Pb5S2Se3 in R-3m by DFT-LDA -> atomic volume 27.0 Å³/atom
CdHgSTe in P3m1, +0.8% biaxial strain in the (0001) plane by PET-OMat-S+D3(BJ) (machine-learned potential) -> atomic volume 30.5 Å³/atom
In2GaAl3N6 in P31m, +1.2% uniaxial strain along [0001] by GGA-PBE -> atomic volume 12.6 Å³/atom
CaCoP2Pd in I-4m2 by GGA-PBE -> atomic volume 15.6 Å³/atom
CdHg4S5 in Imm2 by GGA-PBEsol -> atomic volume 25.4 Å³/atom
Al4AsGa4N7 in Pm by GGA-PBE -> atomic volume 12.5 Å³/atom
Ga in I-43d by GGA-PBEsol -> atomic volume 17.9 Å³/atom; vs lab value: Ga (Cmcm): volume = 18.68 Å³/atom (257 K, diffraction)
CsCl-type IRb in Pm-3m by TPSS -> atomic volume 45.4 Å³/atom; vs lab value: IRb (Fm-3m): volume = 49.47 Å³/atom (diffraction)
alpha-Ga4GeO8 in C2/m, at 6 GPa by BLYP -> atomic volume 11.3 Å³/atom; vs lab value: Ga4GeO8 (C2/m) at ambient pressure: volume = 10.84 Å³/atom (diffraction)
CuInO2 in P3m1, at 4 GPa by GGA-PBE -> atomic volume 13.8 Å³/atom; vs lab value: CuInO2 (R-3m) at ambient pressure: volume = 13.60 Å³/atom (diffraction)
CdI2-type HfSe2, -0.5% biaxial strain in the (0001) plane by PBE+D3(BJ) -> atomic volume 24.0 Å³/atom
Mo2N3W in P-3m1, -1% uniaxial strain along [0001] by r2SCAN meta-GGA -> atomic volume 10.0 Å³/atom